Calculated properties

AgAlSSe [Cc] / HSE06 / formation energy per atom -0.83 eV/atom
Mg2ZrTiO6 [R3] / PBEsol+U (remark: doubtful: it includes the strain energy of another functional's geometry) / energy of mixing ΔE_mix (reference states: MgTiO3 and MgZrO3, both in space group R3c) 7.799 meV per atom
corundum-type V2O3 [R-3c, no. 167], lithium substituting for vanadium (Li(V)), sublattice concentration 1/16 / HSE06 / electronic density of states near the Fermi level (within about 0.4 eV) 0.053 states/eV per atom / spin polarization near the Fermi level 100 % / total magnetization of the cell 28 μ_B / largest local magnetic moment (spin contribution) 1.695 μ_B
Bi2STeI2, Br substituting for I (site 2 of 2) in a sheet, 1 in 12 / PBEsol / substitutional energy -0.25 eV
Ca2NiWO6 [P21/c], Mn substituting for Ni, 1 in 4 / r2SCAN / total magnetization of the cell 11 μ_B / largest local magnetic moment (spin contribution) 4.219 μ_B
NaCl-type RaO(110) surface, 22.1 Å thick layer / r2SCAN / EA 0.94 eV
triclinic Sn2Pd13(100) surface [P-1, no. 2], 9.0 Å thick layer / mBEEF (remark: doubtful: it includes the strain energy of another functional's geometry) / γ_surf 1.35 J/m²
WCo3Al2 [P4/mmm], (101) surface, 7.9 Å film / r2SCAN / calculated band-gap energy 0.00 eV
tetragonal Al3Pt4MgCa2 [P-4m2, no. 115], neutral calcium vacancy (V(Ca)), supercell size: 40 atoms, reference: pure elements / r2SCAN+SOC (remark: doubtful: it includes the strain energy of another functional's geometry) / E_f 3.29 eV
monoclinic MnSnAgTe3(100) surface [P21/m, no. 11], 15.1 Å thick layer / HISS / magnetization M 0.67 μ_B/atom
rhombohedral Cd2Mg2KAs3(11-20) surface [R-3m, no. 166], 6.6 Å thick layer / HISS / EA 3.50 eV
monoclinic In3ScS6 [P21/m, no. 11] / r2SCAN+D3(BJ)-ATM / m_e* 1.19 m0
orthorhombic Mo3Nb2Ta(010) surface [Cmmm, no. 65], 9.2 Å thick layer / HSE06 / workfunction 4.70 eV
scheelite-type VLuO4(101) surface, 4.5 Å thick layer / r2SCAN / ionization potential (IP) 7.40 eV
CsAuSe3 [C2/c] / r2SCAN+rVV10 / formation energy per atom -0.57 eV/atom
AgCrO3F [C2/m] / HSE06+D3 / calculated smallest valence-to-conduction band gap at the same k-point 3.253 eV
B3 BeTe / r2SCAN / a 16.98 Å [measured: a = 5.626 Å (sphalerite, 298 K)]
MoPt [Pmma], (110) surface, 4.6 Å film / MEAM (force field) / γ_surf 2.69 J/m²
trigonal VNbTa6C4 [P3m1, no. 156], neutral carbon vacancy (Vac(C)) (site 2 of 4), periodic cell with 48 atoms / r2SCAN / avg. 1NN radial relaxation around the defect (+ outward, − inward) 0.049 Å / maximum host-atom displacement 0.100 Å
triclinic CdLiCsO2(010) surface [P-1, no. 2], 11.2 Å thick layer / r2SCAN+D4 / ionization potential (IP) 3.78 eV
hexagonal Mo3VN4 [P-6m2, no. 187], neutral hydrogen interstitial (H(i)), supercell size: 32 atoms, reference: pure elements / TPSS (remark: doubtful: it includes the strain energy of another functional's geometry) / E_f 1.21 eV
monoclinic MnInI3(001) surface [C2/m, no. 12], 10.6 Å thick layer / BEEF-vdW (remark: not the ground state) / magnetization M 1.00 μ_B/atom
orthorhombic Bi4Ni4Zr2Hf [Fmm2, no. 42], neutral bismuth vacancy (V(Bi)) (8-fold site), periodic cell with 33 atoms / HSE06 (remark: doubtful) / calculated widest DOS gap near the Fermi level E_F 0.204 eV
tetragonal Al2Rh3Mo [P4/mmm, no. 123], iron substituting for rhodium (Fe(Rh)) (13-fold site), sublattice concentration 1/12 / r2SCAN+rVV10 / substitutional energy 1.30 eV
Rh4LiSn7 [Imma], far pair / PBEsol / electronic density of states near the Fermi level (within about 0.4 eV) 0.428 states/eV per atom
hexagonal GaCo3Ge2 [P6/mmm, no. 191], neutral oxygen interstitial (O(i)), periodic cell with 36 atoms / r2SCAN (remark: doubtful) / maximum host-atom displacement 0.524 Å
monoclinic MgGeN2 [P21/c, no. 14] / PBEsol (remark: without LO-TO splitting) / highest optical phonon frequency at Γ 793 cm^-1
tetragonal Ga2ZnZr [P4/mmm, no. 123], neutral zirconium vacancy (V(Zr)), periodic cell with 32 atoms / PBEsol / electronic density of states near the Fermi level (within about 0.4 eV) 0.310 states/eV per atom
tetragonal Pd5ScSb [P4/mmm, no. 123], neutral antisite scandium on the palladium sublattice (Sc(Pd)) (10-fold site), periodic cell with 28 atoms / r2SCAN / avg. 1NN radial relaxation around the defect (+ outward, − inward) 0.031 Å / maximum host-atom displacement 0.150 Å
Cd5Se3Te2 [I-4m2] / PBEsol / calculated widest DOS gap near the Fermi level E_F 0.396 eV / calculated E_gap (HOMO-LUMO) 0.396 eV [measured: CdSe0.6Te0.4 (hexagonal, P63mc): band gap = 1.55 eV (film, optical absorption)]
hexagonal Sn3IrLa3Ge2(10-10) surface [P-62m, no. 189], 19.8 Å thick layer / BLYP (remark: doubtful: the cells may differ in a second way, such as a distortion that only some of them made, so their differences needn't come from the stated change) / workfunction 2.04 eV
rhombohedral TeO3 [R-3c, no. 167], lutetium substituting for tellurium (Lu(Te)), Lu doping level: 12.5% / PBEsol / total magnetization of the cell 3 μ_B / largest local magnetic moment (spin contribution) 0.256 μ_B